Calculated properties

PBEsol run on full-Heusler ZrNi2Sn finished: volume = 15.1 A^3/atom; vs experiment: volume 15.45 Å³/atom (diffraction)